r²SCAN+SOC run on MoSi2-type AlAu₂ in I4/mmm, (100) facet, 6.7 Å film finished: surface energy per unit area = 1.3 J/m2
r²SCAN+D3(BJ) run on TaCoTe2 in P21/c finished: a-axis lattice constant = 8.175 Å, unit-cell parameter b = 6.269 Å, lattice parameter c = 7.720 Å, density = 9.208 g/cm³, average distance from each atom to its closest neighbor = 2.530 Å, angle β between the conventional lattice vectors a and c = 115.5 deg [experiment: a = 8.152, b = 6.265, c = 7.795 Å (298 K, powder X-ray diffraction, on the paper's own axes)]
r²SCAN+D3(BJ) run on 4H-SnS₂ in P6₃mc, scandium-for-tin substitution, 1 in 8 finished: energy of substitution = -2.5 eV
r2SCAN run on hexagonal ordered CaMg₀.₅Zn₁.₅ in P6₃/mmc, copper-for-magnesium substitution, 1 in 6 finished: DOS near EF (about ±0.4 eV) = 0.502 states/eV per atom
r²SCAN+SOC run on tetragonal Li₂AuSn₂ intermetallic in I4₁/amd, (001) facet, 19.6 Å film (remark: doubtful) finished: DOS near EF (about ±0.2 eV) = 0.345 states/eV per atom
HSE12s+SOC run on monoclinic tantalum tungsten rhenium sulfide TaWReS₆ in Cm, 2D form, 3 layers (remark: doubtful) finished: CBM depth below vacuum = 4.5 eV
MS0 run on K2Te5 in C2/m, As substituting for Te (4-fold site), 1 in 20 (remark: doubtful: it includes the strain energy of another functional's geometry) finished: energy of substitution = 1.0 eV
r²SCAN+SOC run on rhombohedral Pd₂CuIn₄ intermetallic in R3̄m finished: DOS near EF (about ±0.2 eV) = 0.404 states/eV per atom
EAM (force field) run on rhombohedral Co₂PtNi₃ intermetallic in R3̄m finished: V/N = 11 Å³/atom
PBEsol run on monoclinic VNbAs₂Te₂ in C2/c finished: V/N = 20 Å³/atom
HSE06 run on tetragonal hafnium tantalum silicide HfTa₄Si₃ in I4/mcm, (101) facet, 11.3 Å film (remark: doubtful: it includes the strain energy of another functional's geometry) finished: surface energy per unit area = 2.1 J/m2
HSE06 run on orthorhombic yttrium palladium sulfide Y₄PdS₂ in Cmcm, neutral interstitial carbon atom, 28-atom cell finished: DOS near EF (about ±0.4 eV) = 0.462 states/eV per atom
HSE06 run on hexagonal iridium rhodium zinc silicide IrRhZn₄Si₂ in P6̄m2, (112̄0) facet, 8.1 Å film finished: calculated bandgap energy = 0.0 eV
PBEsol run on IrRhZnSn intermetallic, (110)-oriented film, about 9 Å thick finished: work function Φ = 4.9 eV
PBEsol run on Ba8ZnGa2 in C2/m, (110) surface, 11.0 Å film finished: surface energy per unit area = 0.5 J/m2
r²SCAN+SOC run on monoclinic Sc₄Te₄Se in C2/m, (110) facet, 11.3 Å film finished: work function Φ = 3.7 eV
HISS run on monoclinic yttrium copper silicide Y₃Cu₄Si₂ in C2/m, (001) facet, 15.3 Å film (remark: doubtful: the cells may differ in a second way, such as a distortion that only some of them made, so their differences needn't come from the stated change) finished: DOS near EF (about ±0.2 eV) = 0.352 states/eV per atom
PET-OMat-S (machine-learned potential) run on cubic PdIn intermetallic in Pm3̄m, vanadium-for-indium substitution, 1 in 16 finished: energy of substitution = 1.0 eV
SOGGA run on ScZr₂Fe intermetallic, (001)-oriented film, about 8 Å thick (on the ordered crystal's own axes), with Ru for the outermost Fe finished: work function Φ = 3.7 eV
r²SCAN+rVV10+SOC run on tetragonal zirconium nickel silicide ZrNi₂Si₂ in I4/mmm finished: DOS near EF (about ±0.4 eV) = 0.582 states/eV per atom
r2SCAN run on trigonal Ga₈N₅P₃ in P3m1 finished: a-axis lattice constant = 3.432 Å, lattice parameter c = 22.56 Å
r2SCAN run on tetragonal ordered PbSe₀.₅Te₀.₅ in I4₁/amd, neutral selenium vacancy defect, 32-atom cell, from the pure elements (remark: doubtful) finished: formation enthalpy = 2.8 eV
OFR2 run on tetragonal WIr₂In intermetallic in P4/mmm, (110) facet, 16.1 Å film finished: DOS near EF (about ±0.2 eV) = 0.511 states/eV per atom
r2SCAN run on trigonal scandium zirconium nitride Sc₂ZrN₃ in P3̄m1, titanium-for-zirconium substitution, 1 in 4 finished: DOS near EF (about ±0.4 eV) = 0.193 states/eV per atom
PBEsol run on Mg₂Y₃Sc intermetallic, (101)-oriented film, about 14 Å thick ({301} on the underlying tetragonal axes), with Li for the outermost Mg finished: DOS near EF (about ±0.2 eV) = 1.426 states/eV per atom
HSE06 run on monoclinic La₂SiO₅, vanadium-for-silicon substitution, 1 in 4 finished: energy of substitution = 1.4 eV
r2SCAN run on Mg6MnFeO8 in P4/mmm, S substituting for O (next to 6 Mg), 1 in 16 finished: spin polarization near EF = 100 %, M_tot per cell = 2 μB, largest local spin magnetic moment μ_spin = 4.332 μB
r²SCAN+D3(BJ) run on hexagonal strontium iridium nitride Sr₃IrN₃ in P6₃/m, (0001) facet, 13.1 Å film (remark: doubtful) finished: work function Φ = 2.9 eV
HSE06 run on CoAuAgSn2 in P3m1, neutral Co vacancy, 30-atom cell (remark: doubtful) finished: M_tot per cell = 6.418 μB
SOGGA run on NiAlP, (110) film, about 12 Å thick (on the ordered crystal's own axes), with Ga for the outermost Al finished: DOS near EF (about ±0.2 eV) = 0.302 states/eV per atom
r2SCAN run on CaFe2SiP in I4mm finished: DOS near EF (about ±0.2 eV) = 0.746 states/eV per atom
PBEsol run on orthorhombic potassium thallium indium fluoride KTlInF₇ in Amm2 (remark: doubtful) finished: harmonic average of the effective mass of holes over crystal directions = 2.941 m0